Simulation summary

[HSE06@PBE] cubic CsRb3Cl3I (Pm-3m, no. 221), +2% strain along [110], no Poisson relaxation: computed band-gap energy = 5.33 eV
[PBEsol+D3(BJ)] tetragonal ordered InAs0.5Sb0.5 (P4mm, no. 99), space group Pmm2 prior to optimization: computed band-gap energy = 0.00 eV [measured: InAs0.5Sb0.5 (alloy, zinc blende, F-43m): band gap 0.11 eV (film, 5 K, magneto-infrared transmission)]
[LDA] HfN (Fm-3m), on the lattice of TiN: computed band-gap energy = 0.00 eV
[GGA-PBEsol] Rb2MnTe2 (Ibam), at 8 GPa: computed band-gap energy = 0.16 eV
[LDA] hexagonal NbBiTe4 (P-6m2, no. 187), constrained to the BiVTe4 lattice: computed band-gap energy = 0.00 eV
[GGA-PBEsol] trigonal Al2GaInSb4 (P3m1, no. 156), -3% equibiaxial strain in (0001), other strain components zero (remark: doubtful): computed band-gap energy = 0.19 eV
[GGA-PBE] orthorhombic V3NbO8 (C222, no. 21): computed band-gap energy = 0.00 eV
[HSE06@PBE] defect chalcopyrite mercury thiogallate (I-4, no. 82), uniaxially strained by -1% along [001]: computed band-gap energy = 2.68 eV [measured: unstrained HgGa2S4 (I-4): band gap 2.84 eV (300 K, same data interpreted as direct gap, unpolarized, optical measurements)]
[GGA-PBE] monoclinic Sn3GeSi2N8 (Pm, no. 6), +2% equibiaxial strain in (001), other strain components zero: computed band-gap energy = 0.78 eV
[r²SCAN] tetragonal CdF2 (cadmium fluoride) (P42/mnm, no. 136): computed band-gap energy = 3.52 eV [measured: CdF2 (Fm-3m): band gap 8.0 eV (approximate value)]
[LDA] monoclinic AlGa3P3As (Cm, no. 8), +1.5% isotropic strain within the (001) plane: computed band-gap energy = 1.21 eV
[HSE06@PBE] Cd4S2SeTe (Cm), -1.5% uniaxial strain along [010]: computed band-gap energy = 1.12 eV
[GGA-PBE] PbNbCSn (P3m1), at 1 GPa: computed band-gap energy = 0.00 eV
[GGA-PBEsol] cubic PbZrO3 (Pm-3m), started as Pmmm: computed band-gap energy = 2.34 eV
[GGA-PBE] Nb2SnSe6, two-dimensional structure: computed band-gap energy = 0.00 eV
[LDA] rhombohedral SnCo4Mn2Sb (R-3m, no. 166), constrained to the Mn2Co4GeSb lattice: computed band-gap energy = 0.00 eV
[LDA] YB4 (P4/mbm): computed band-gap energy = 0.00 eV [measured: band gap 0 eV (tetragonal, a metal, no gap)]
[LDA+U] ScCu2AlO4 (P-3m1): computed band-gap energy = 2.27 eV
[GGA-PBE] monoclinic Pt4S3Se4Te (Pm, no. 6), +2% equibiaxial strain in (001), other strain components zero (remark: doubtful: the gap is so narrow that the bands may be crossed or inverted): computed band-gap energy = 0.09 eV
[GGA-PBE] orthorhombic Zn3SO2 (Cmc21, no. 36), +1.5% equibiaxial strain in (001), other strain components zero: computed band-gap energy = 1.17 eV
[HSE] monoclinic ordered Hf0.5Zr0.5Cl4 (P2, no. 3): computed band-gap energy = 4.90 eV
[HSE06@PBE] CdGeO3 (R-3c), +1% biaxial strain in the (0001) plane: computed band-gap energy = 2.53 eV
[r2SCANh] trigonal BiMn2Cl (P3m1, no. 156): computed band-gap energy = 0.48 eV
[HSEsol] monoclinic VTaCdO6 (Cm, no. 8): computed band-gap energy = 3.44 eV